Calculated properties

| Compound | Space group | System | Functional | Remark | Result | expt. |
|---|---|---|---|---|---|---|
| Sr$_2$AlSbO$_6$(114) slab | I4/m, No. 87 | - | r2SCAN+rVV10 | - | γ$_{surf}$ 1.84 J m⁻² | - |
| B8 magnesium telluride(10-11) slab | - | - | DFT (r2SCAN) | - | γ$_{surf}$ 0.44 J m⁻² | - |
| BaNb7O9 | P4/mmm | - | isotropic Eliashberg theory in r2SCAN | - | T$_c$ (iso. Eliashberg, r2SCAN, incl. any SOC correction) 0.0 K | - |
| Ca$_4$Cd$_3$Pb(101) slab | I4/mmm, No. 139 | - | DFT (r2SCAN) | - | γ$_{surf}$ 0.73 J m⁻² | - |
| Nb$_2$AuAl$_3$(21-30) slab | P6$_3$/mmc, No. 194 | - | r2SCAN+rVV10 | - | γ$_{surf}$ 2.25 J m⁻² | - |
| Y$_2$Mo$_2$C$_3$ | C2/m, No. 12 | - | DFT (r2SCAN) | - | compression modulus 165 GPa | - |
| AgScSe$_2$ | P2$_1$2$_1$2$_1$, No. 19 | - | r2SCANh | - | enthalpy of formation -1.32 eV atom⁻¹ | - |
| germanium disulphide | P4$_2$/nmc, No. 137 | temperature: 300 | HSE06+D3 | - | lattice contribution to the thermal conductivity at 300 K, maximum over all directions (Boltzmann transport, HSE06) 39.84 W m-1 K-1; HSE06-BTE average κ$_{lat}$ at 300 K with no isotope scattering 28.85 W m-1 K-1; relative contribution of four-phonon processes to the scattering of heat-carrying modes at 300 K, from the Boltzmann transport equation with HSE06 9.0 %; Λ$_{50}$ at 300 K (phonon BTE, HSE06) 56.3 nm; lattice contribution to the a-axis thermal conductivity at 300 K (HSE06 + BTE) 39.84 W m-1 K-1; b-axis lattice thermal conductivity at 300 K (HSE06, phonon BTE) 39.84 W m-1 K-1 | - |
| Tl2Te3 | C2/c | - | vdW-DF-cx | - | atomic volume 32.2 Å³/atom | Tl2Te3 (Cc): volume = 32.91 Å³/atom (diffraction) |
| CaPrSi$_3$ | P2$_1$/m, No. 11 | - | DFT (r2SCAN) | 4f moments left out | magnetization M 0.00 μ_B/atom | - |
| CdGaSbS | R3m, No. 160 | - | strained cells' levels (r2SCAN, without spin-orbit coupling) | - | deformation potential constant E$_1$ for electrons 4.2 eV | - |
| Ba$_2$Ta$_5$O$_9$ | P4/mmm, No. 123 | - | DFT (r2SCAN) | - | degree of current spin polarization (negative when minority-spin dominated) 0.00 %; ħω_p (minimum over directions) 0.99 eV; plasma frequency maximized over polarization directions 3.83 eV; product of bulk resistivity and electron mean free path 31.3 10⁻¹⁶ Ω m²; ρ$_{0λ}$ along the optimal transport axis 21.6 10⁻¹⁶ Ω m²; (ρλ)_max (worst axis) 279.4 10⁻¹⁶ Ω m² | - |
| MgTi$_2$N$_3$ | P-3m1, No. 164 | - | anisotropic Eliashberg theory in r2SCAN | - | superconducting transition temperature from anisotropic Eliashberg theory with the r2SCAN functional 11.8 K | - |
| thorium oxide | Fm-3m, No. 225 | - | r2SCAN+rVV10 | - | atomic volume 14.5 Å³/atom | volume = 14.57 Å³/atom (diffraction) |
| Ba$_3$TiTa$_4$O$_{15}$ | Pc, No. 7 | - | DFT (r2SCAN) | - | magnetization M 0.00 μ_B/atom | - |
| BaZn | Pm-3m | (321) surface | DFT (r2SCAN) | - | WF 2.23 eV | - |